DFT-r2SCAN gives B4CO4 (space group I-4) an average volume per atom of 6.7 Å3/atom.
DFT-r2SCAN gives InSrO3 (space group Pm-3m) an average volume per atom of 14.2 Å3/atom.
DFT-PBEsol predicts that AlFe6Ge (space group P4/mmm) has an average volume per atom of 11.6 Å3/atom.
Experimentally, unstrained Bi2SrO6 (P-31m) has a volume of 15.77 Å³/atom (diffraction). r2SCAN+SOC predicts that Bi2SrO6 (space group P-31m) (biaxially strained by +4.5% in the (10-10) plane) has an average volume per atom of 16.9 Å3/atom.
MACE-MPA-0 (machine-learned potential) gives Bi2O2Te (space group I4/mmm) (+1.6% biaxial strain in the (001) plane) an average volume per atom of 20.9 Å3/atom.
B3LYP gives AlGaIn3N5 (space group R3m) an average volume per atom of 14.0 Å3/atom.
DFT-PBEsol gives TaV2SiC4 (space group P3m1) (at 4.5 GPa) an average volume per atom of 11.3 Å3/atom.
DFT-r2SCAN gives ordered ZnS0.75Se0.25 (space group Cm) an average volume per atom of 20.4 Å3/atom.
DFT-HSE06 predicts that TiHf4Sc (space group Amm2) (biaxially strained by -1.2% in the (100) plane) has an average volume per atom of 21.7 Å3/atom.
DFT (LDA) gives ordered BaGa0.5Al0.5 (space group R3m) (biaxially strained by +4.5% in the (0001) plane) an average volume per atom of 39.6 Å3/atom.
PET-OMAD-S (machine-learned potential) gives Sc3InN4 (space group I4/mmm) (+1% uniaxial strain along [001]) an average volume per atom of 11.6 Å3/atom.
r2SCAN+D3(BJ) predicts that BiSrAsO6 (space group P312) (biaxially strained by +2.4% in the (0001) plane) has an average volume per atom of 14.4 Å3/atom.
DFT-PBEsol gives ordered CdS0.4Te0.6 (space group Imm2) an average volume per atom of 30.0 Å3/atom.
HISS gives Au2ScLuO6 (space group P2/m) (biaxially strained by +4.5% in the (100) plane) an average volume per atom of 14.1 Å3/atom.
DFT-PBEsol predicts that TiW2Nb2Ta (space group Cmmm) has an average volume per atom of 16.7 Å3/atom.
DFT-r2SCAN predicts that In2Zn2CdO6 (space group R3m) (biaxially strained by +3% in the (11-20) plane) has an average volume per atom of 13.8 Å3/atom.
In experiments on IrNb (P4/mmm), the volume is 15.65 Å³/atom (diffraction). DFT-PBEsol gives IrNb (space group P4/mmm) an average volume per atom of 15.6 Å3/atom.
mBEEF gives Al2PtCu (space group Pmmm) an average volume per atom of 13.5 Å3/atom.
DFT-PBEsol gives MnFe (space group Pm-3m) an average volume per atom of 10.6 Å3/atom.
MACE-MPA-0 (machine-learned potential) gives NbRu3 (space group P63/mmc) an average volume per atom of 15.0 Å3/atom.
DFT-r2SCAN gives Sr3Mg3As4P2 (space group P-62m) (remark: doubtful: the cells may differ in a second way, such as a distortion that only some of them made, so their differences needn't come from the stated change) an average volume per atom of 25.0 Å3/atom.
MS0 gives K3H2F (space group I4/mmm) an average volume per atom of 21.2 Å3/atom.
In experiments on ScSe (Fm-3m), the volume is 20.09 Å³/atom (diffraction). vdW-DF-C09 predicts that ScSe (space group P63/mmc) has an average volume per atom of 20.1 Å3/atom.
DFT-HSE06 predicts that CoNi3Ga4Ge4 (space group I-42m) (-1.2% uniaxial strain along [110]) has an average volume per atom of 14.3 Å3/atom.
HSE03 gives CdZn3O2S2 (space group C2) an average volume per atom of 16.6 Å3/atom.
PET-MAD-S 1.6 (machine-learned potential) gives ordered PbGe0.5Sn0.5 (space group R-3m) an average volume per atom of 35.3 Å3/atom.
DFT-HSE06 predicts that GaInAsP (space group P-4m2) (ε_[001] = +1.5%, uniaxial) has an average volume per atom of 24.4 Å3/atom.
MEAM (force field) gives Co4Cr (space group I4/m) an average volume per atom of 11.1 Å3/atom.
When Ga2SrTe4 (Cccm) is measured, the volume is 32.54 Å³/atom (diffraction). r2SCAN+SOC gives Ga2SrTe4 (space group Cccm) an average volume per atom of 33.8 Å3/atom.
r2SCAN+rVV10 gives TiSeTe (space group C2/m) an average volume per atom of 24.8 Å3/atom.
DFT-r2SCAN predicts that Ir3Cr (space group Pm-3m) (ε_[111] = +3%, uniaxial) has an average volume per atom of 14.1 Å3/atom.
OFR2 gives HgZn2Se3 (space group I2_12_12_1) an average volume per atom of 21.9 Å3/atom.